{"formula": "ordered Sn₀.₃₁₂₅Ge₀.₀₆₂₅Si₀.₆₂₅", "sg": "P2, no. 3", "xc": "HSE06", "calculated E_g [eV]": 0.48}
{"formula": "silicon carbide", "sg": "P3m1, no. 156", "case": "under biaxial strain of -0.75% in the (0001) plane", "xc": "PBEsol", "calculated E_g [eV]": 1.59, "experimental value": "unstrained SiC (6H, P63mc): band gap = 3.02 eV"}
{"formula": "KBiCl₄", "case": "2D form", "xc": "PBE", "calculated E_g [eV]": 2.76}
{"formula": "MgHfTi2", "sg": "Pmm2", "case": "at 8 GPa", "xc": "LDA", "calculated E_g [eV]": 0.00}
{"formula": "rock salt boron nitride", "xc": "LDA (VWN)", "calculated E_g [eV]": 1.29, "experimental value": "BN (hexagonal, P63/mmc): band gap = 6.4 eV (approximate)"}
{"formula": "ordered PbZr₀.₅Hf₀.₅O₃", "sg": "P4/mmm, no. 123", "xc": "HSE06@PBE", "calculated E_g [eV]": 3.51}
{"formula": "PbP", "case": "2D form", "xc": "HSE06", "calculated E_g [eV]": 1.13}
{"formula": "TiSi7C8", "sg": "P3m1", "case": "-3% biaxial strain in the (0001) plane", "xc": "GFN1-xTB (tight binding)", "remark": "doubtful: the gap is so narrow that the bands may be crossed or inverted", "calculated E_g [eV]": 0.11}
{"formula": "HfSnSi₂O₈", "sg": "I4̄m2, no. 119", "xc": "PBEsol", "calculated E_g [eV]": 2.55}
{"formula": "B₄NAsSb₂", "sg": "R3m, no. 160", "xc": "PBE", "calculated E_g [eV]": 0.00}
{"formula": "Ni₆Al₇In₂", "sg": "R3, no. 146", "case": "[11̄00] axis strained uniaxially by +2.4%", "xc": "PBE", "calculated E_g [eV]": 0.00}
{"formula": "SnSSe", "case": "2D form, in-plane ε_xx = ε_yy = +1%", "xc": "HSE06@PBE", "calculated E_g [eV]": 1.72}
{"formula": "rock-salt AgCl", "sg": "Fm-3m", "xc": "GW (G₀W₀@PBE)", "calculated E_g [eV]": 2.43, "experimental value": "band gap = 3.33 eV (approximate)"}
{"formula": "Te₃O₄", "sg": "Pmmm, no. 47", "xc": "PBE+D3", "remark": "doubtful: the gap is so narrow that the bands may be crossed or inverted", "calculated E_g [eV]": 0.12}
{"formula": "DyNiSb", "sg": "F-43m", "xc": "HSE06", "calculated E_g [eV]": 0.00, "experimental value": "band gap = 0.13 eV (quoted experiment)"}
{"formula": "ordered WS₀.₅SeTe₀.₅", "sg": "Cm, no. 8", "case": "shear strain of +3.6% between the [001] and [010] directions", "xc": "HSE06@PBE", "calculated E_g [eV]": 1.26}
{"formula": "ordered PbZr₀.₅Ti₀.₅O₃", "sg": "I4mm, no. 107", "xc": "AM05", "calculated E_g [eV]": 2.24}
{"formula": "Al3V3As8", "sg": "R3", "xc": "LAK", "calculated E_g [eV]": 0.00}
{"formula": "In2GaAlO6", "sg": "Cm", "case": "-2.4% uniaxial strain along [100]", "xc": "LDA", "calculated E_g [eV]": 1.17}
{"formula": "ordered TlMg₀.₅Zn₀.₅H₃", "sg": "Fm3̄m, no. 225", "xc": "GW (G₀W₀@PBE)", "calculated E_g [eV]": 1.74}
{"formula": "ordered Mg₀.₅Hg₀.₅Cl₂", "sg": "P4̄m2, no. 115", "case": "at 4 GPa", "xc": "PBE+D3(BJ)", "calculated E_g [eV]": 2.00}
{"formula": "Hf₃CN₂", "sg": "P2₁/m, no. 11", "case": "under biaxial strain of +1% in the (001) plane", "xc": "PBEsol", "calculated E_g [eV]": 0.00}
{"formula": "YH₃O₃", "sg": "P6₃, no. 173", "xc": "B3LYP", "calculated E_g [eV]": 6.30}
{"formula": "hafnia", "sg": "Pca2₁, no. 29", "xc": "PBE0@PBE", "calculated E_g [eV]": 7.03, "experimental value": "HfO2 (phase not stated): band gap = 5.68 eV (approximate value)"}